Within DFT-r2SCAN, TaV4WC6 (P-6) (ε_biax = -0.8% in the (0001) plane) is found to have a DOS near E_F (about ±0.4 eV) of 0.821 states/eV per atom, an E(ε) − E(0) of 2.593 meV atom⁻¹ and a mean in-plane normal stress in the tension-positive convention of -5.152 GPa.
Within DFT-PBE, MoFeP2 (P-3m1) is found to have a DOS near E_F (about ±0.2 eV) of 0.641 states/eV per atom and a Fermi velocity averaged over the Fermi surface of 2.975 10⁵ m/s.
Within GFN1-xTB (tight binding), TaW3S8 (Pmm2) is found to have a DOS near E_F (about ±0.4 eV) of 0.285 states/eV per atom, a G_VRH of 32.90 GPa, a VRH Young's modulus of 84.10 GPa and a ν_H of 0.278.
Zr3CN2 (C2/m) (C2/m ordering, 50% unlike pairs) was studied in vdW-DF-cx, where its atomic volume equals 12.3 A^3/atom.
BAs (boron monoarsenide) (P-6m2) was studied in rev-vdW-DF2, where its elastic stiffness c33 equals 24.00 GPa and its elastic stiffness c44 equals 5.72 GPa.
Within PBE+SOC, InGaPAs (P-4m2) is found to have a directionally averaged hole effective mass (harmonic mean) of 0.079 m₀.
Within DFT-r2SCAN, LaSnAlTiO6 (F-43m) is found to have a theoretical direct gap E_g,dir of 2.346 eV.
Within PET-OMat-S (machine-learned potential), Zn2SSe (P3m1) (+1.5% uniaxial deformation along [11-20]) is found to have an atomic volume of 22.0 A^3/atom.
Within PBE+D3(BJ), RbNaO8Br2 (R3m) (cell parameters taken from RbNaO8Cl2) is found to have a theoretical electronic band gap of 2.34 eV.
rock-salt zirconium(IV) carbide was studied in MS2, where its DOS near E_F (about ±0.2 eV) equals 0.140 states/eV per atom.
cubic antimony sesquioxide (ε_biax = +0.5% in the (001) plane) was studied in MACE-MPA-0+D3(BJ) (machine-learned potential), where its atomic volume equals 17.7 A^3/atom. In experiments on unstrained Sb2O3 (Fd-3m), the volume is 17.34 Å³/atom (diffraction).
Within DFT-PBEsol, YH3O3 (P63) is found to have an a of 6.192 Å, a c lattice constant of 3.501 Å, a ρ_calc of 3.997 g/cm3 and a nearest-neighbor distance averaged over all atoms of 1.178 Å. When YH3O3 (P63/m) is measured, the density is 3.9 g/cm³.
Within PET-OMat-S (machine-learned potential), NiV2 (Fm-3m) is found to have an atomic volume of 14.5 A^3/atom.
Within DFT-PBEsol, Hf2SiNb2N5 (Immm) is found to have a DOS near E_F (about ±0.2 eV) of 0.360 states/eV per atom.
Within DFT-r2SCAN, antiferrodistortive europium(II) titanate is found to have an atomic volume of 11.8 A^3/atom. As measured, EuTiO3 (Pm-3m) has a volume of 11.91 Å³/atom (diffraction).
HfTiV2O8 (P2) was studied in DFT-r2SCAN, where its net spin moment equals 0.17 μ_B/atom.
SbBr3 (antimony(III) bromide) (C2/m) (-2.4% uniaxial deformation along [100]) was studied in PBEsol+D3(BJ), where its atomic volume equals 30.9 A^3/atom. As measured, unstrained SbBr3 (P212121) has a volume of 34.39 Å³/atom (diffraction).
CaSn2ZnO4 (P4mm) was studied in DFT (LDA) (remark: doubtful: it includes the strain energy of another functional's geometry), where its ΔE_f equals -1.90 eV per atom.
VPd3Ni2SiGe2 (Pm) (under biaxial strain of +2.4% in the (001) plane, other dimensions fixed) was studied in revPBE, where its net spin moment equals 0.22 μ_B/atom.
Hf3Ta2Ga3 (P63/mcm) was studied in DFT (LDA), where its DOS near E_F (about ±0.4 eV) equals 0.499 states/eV per atom.
cubic barium zirconium oxide (Pm-3m) (+0.8% uniaxial deformation along [111]) was studied in rigid-ion Morse (force field), where its E(ε) − E(0) equals 0.632 meV atom⁻¹ and its σ_uniaxial (tensile > 0) equals 1.714 GPa.
TiO2 (P42/nmc) (on the lattice of ZrO2) was studied in DFT-PBEsol, where its theoretical electronic band gap equals 1.66 eV. When unstrained TiO2 (tetragonal) is measured, the band gap is 3.1 eV.
Ge4SSeTe2 (Pm) was studied in SCAN, where its theoretical direct gap E_g,dir equals 0.493 eV.
Within DFT-PBEsol, Ce2Ru3Pt3B4 (P6/mmm) (+1.5% uniaxial deformation along [0001]) is found to have an E(ε) − E(0) of 1.505 meV atom⁻¹ and a σ_uniaxial (tensile > 0) of 1.109 GPa.
Within DFT-PBEsol, MoAg (Cmmm) (+1.2% uniaxial deformation along [100]) is found to have a lowest zone-center optical phonon frequency (negative if imaginary) of 90.78 cm⁻¹.
Ti3Ni2Al4 (C222) (cell parameters taken from W3Ni2Al4) was studied in DFT-PBEsol, where its DOS near E_F (about ±0.2 eV) equals 0.968 states/eV per atom.
matlockite PbFCl was studied in DFT-PBEsol, where its lowest zone-center optical phonon frequency (negative if imaginary) equals 46.25 cm⁻¹, its one-third of the trace of the high-frequency dielectric tensor equals 4.808, its direction-averaged n(0) equals 2.193 and its refractive index difference n_e − n_o equals -0.134. When PbFCl (P4/nmm) is measured, the refractive index is 2.15 (single crystal, at 420 nm).
Within GW (G0W0@PBE), KMgP (P4/nmm) is found to have a theoretical electronic band gap of 2.49 eV.
orthorhombic Ca2Si (Pnma) (+5.4% shear strain between [100] and [010]) was studied in PBE+D3(BJ) (remark: without LO-TO splitting), where its ω_max(Γ) equals 272 cm⁻¹.
NaAlSi (P4/nmm) (ε_biax = +2.25% in the (001) plane) was studied in DFT-PBEsol, where its atomic volume equals 21.1 A^3/atom. Experimentally, unstrained NaAlSi (P4/nmm) has a volume of 21.03 Å³/atom (diffraction).
Within DFT-PBE, rock-salt hafnium(III) nitride (Fm-3m) (at a pressure of 5 GPa) is found to have an atomic volume of 11.5 A^3/atom. As measured, HfN (Fm-3m) at ambient pressure has a volume of 11.53 Å³/atom (diffraction).
Within PBE+D3(BJ), ScAgBr4 (P2/m) (remark: doubtful) is found to have an electron effective mass of 1.49 m₀.